Calculated properties

crystal	space group	theory	result	expt.
CsNaS	P4/nmm	DFT (r2SCAN)	volume 30.3 Å³ per atom	volume = 30.43 Å³/atom (diffraction)
LiEu2MgH6	P4/mmm	DFT (r2SCAN)	bulk modulus 48 GPa	-